Calculated properties

| Formula | Symmetry | System | Theory | Remark | Result | experiment |
|---|---|---|---|---|---|---|
| ε-FeSi-type NiSi | - | - | DFT (PBE) | without LO-TO splitting | top optical phonon 367 cm-1 | NiSi (Pnma): highest zone-centre phonon = 398 cm⁻¹ (film, Raman scattering at room temperature) |
| monoclinic HfIr2NbO8 | No. 12 | under uniaxial strain of +2% in the [001] direction | SevenNet-0 (machine-learned potential) | - | volume 11.9 Å³/atom | - |
| tetragonal As2IrKMn | No. 119 | - | PET-OMat-S (machine-learned potential) | without LO-TO splitting | top optical phonon 258 cm-1 | - |
| NbW3Ge2Si6 | Cm | - | PET-MAD-S 1.6 (machine-learned potential) | - | volume 14.0 Å³/atom | - |
| rhombohedral N5Nb2Ta2Ti | No. 160 | under an applied pressure of 8 GPa | PET-OMAD-S (machine-learned potential) | - | volume 10.0 Å³/atom | - |
| cubic Mg2Pd | No. 225 | - | PET-MAD-S 1.6 (machine-learned potential) | - | volume 20.7 Å³/atom | - |
| rhombohedral CdPbSe2 | No. 166 | - | DFT-LDA | without LO-TO splitting | top optical phonon 156 cm-1 | - |
| In3Ga2P4As | R3m | +0.75% uniaxial strain along [0001] | DFT (PBE) | - | lattice constant a 4.116 Å; lattice constant c 50.91 Å; density 4.554 g/cm³; mean distance to the nearest neighbour 2.477 Å; shortest distance from As to its first shell of neighbours 2.516 Å; longest distance from As to its first shell of neighbours 2.682 Å | - |
| monoclinic ordered Si0.75Ge0.25O2 | No. 5 | - | DFT (PBEsol) | - | energy of formation -2.58 eV/atom | - |
| hexagonal HfMoN2 | No. 174 | - | PET-OMat-S (machine-learned potential) | - | energy of formation -1.05 eV/atom | - |
| tetragonal ordered HgS0.5Te0.5 | No. 115 | - | HSE06 hybrid DFT | - | theoretical band gap 0.00 eV | - |
| trigonal ordered Ge0.875Si0.125C | No. 156 | - | rev-vdW-DF2 | - | volume 12.9 Å³/atom | - |
| cubic ordered Ba0.5Ca0.5SnO3 | No. 225 | - | rigid-ion Morse (force field) | - | bulk modulus 156 GPa | - |
| AgNO3 | R3m | - | DFT (PBEsol) | - | bulk modulus 43 GPa | AgNO3 (Pbca): bulk modulus = 28.8 GPa |
| orthorhombic ordered Cd0.5Hg0.5Te | No. 26 | under uniaxial strain of +1.2% in the [100] direction | DFT (PBEsol) | - | volume 34.6 Å³/atom | - |
| hexagonal BaTl2 | No. 194 | under biaxial strain of +0.5% in the (0001) plane | DFT (PBEsol) | - | lattice constant a 5.272 Å; lattice constant c 8.270 Å; density 9.112 g/cm³; mean distance to the nearest neighbour 3.250 Å; shortest distance from Ba to its first shell of neighbours 3.483 Å; longest distance from Ba to its first shell of neighbours 4.135 Å | - |